When MnFePt2Ni4 (space group Pmm2) (+1.6% biaxial strain in the (001) plane, other dimensions held) is calculated with PBEsol (remark: doubtful), the strain energy Es is 8.565 meV per atom.
When scandium sesquitelluride (Sc2Te3) (space group Fddd) (under 0.5 GPa pressure) is calculated with HSE06, the maximum first-shell bond length around scandium is 2.941 angstrom and the ΔV/V0 is -1.269 %.
We ran GLLB-SC on yttrium orthotantalate (YTaO4) (space group P-4m2) (under 2.5 GPa pressure) and found that its mh* (harmonic average over directions) is 1.338 m_0.
When CdTl2CaF6 (space group P4/mmm) (under 3 GPa pressure) is calculated with HSE06, the atomic volume is 17.1 Å³ per atom.
We ran MACE-MPA-0 (machine-learned potential) on Al3PtIr2 (space group Cmmm) and found that its lowest q = 0 optical phonon frequency ν_opt (minus sign if imaginary) is 72.84 1/cm.
When NiBa3O4 (space group R-3c) (+0.5% (0001) biaxial strain) is calculated with PBEsol, the net magnetization is 0.25 μ_B/atom.
We ran PBEsol on PtNb8 (space group Fmmm) and found that its bulk elastic modulus is 201 GPa.
When Ag2Rh4HfSi (space group P4/mmm) is calculated with MACE-MPA-0 (machine-learned potential), the lowest q = 0 optical phonon frequency ν_opt (minus sign if imaginary) is 82.76 1/cm.
When L12 GaFe3 (-1.5% uniaxial strain parallel to [111]) is calculated with HISS, the theoretical band-gap energy is 0.00 eV.
When Ni6NAsBi2 (space group Fm-3m) is calculated with vdW-DF-C09 (remark: doubtful: it includes the strain energy of another functional's geometry), the heat of formation is 0.10 eV per atom.
We ran PBEsol on Si5Se5S (space group Cm) and found that its N(E) within ~0.4 eV of EF is 0.325 states/eV per atom.
We ran r2SCAN on PbSn3Ag2 (space group Pn-3m) (in the unit cell of Cu2Sn3Pb) and found that its mean nearest-neighbour (NN) spacing is 2.814 angstrom and its mean distance between the silver site and the 8 closest atoms is 2.814 angstrom.
When Al4N2PAs (space group Pmm2) is calculated with r²SCAN+D3(BJ), the crystallographic density Dx is 2.513 g/cc, the mean nearest-neighbour (NN) spacing is 1.920 angstrom, the length of lattice vector a is 3.433 angstrom, the lattice parameter b is 7.452 angstrom, the lattice parameter c is 6.247 angstrom and the d_avg (Al site to first-shell neighbours) is 1.847 angstrom.
As measured, MgSb2O6 (P42/mnm) has a volume of 10.97 Å³/atom (diffraction). When magnesium antimonate (MgSb2O6) (space group P-31m) is calculated with r²SCAN+rVV10, the atomic volume is 11.5 Å³ per atom.
We ran PBEsol on InAu4Pt (space group P-6m2) and found that its N(E) within ~0.2 eV of EF is 0.396 states/eV per atom.
We ran PBEsol on Ca4As2HBr (space group R-3m) and found that its Debye temperature derived from elastic moduli is 263.9 K.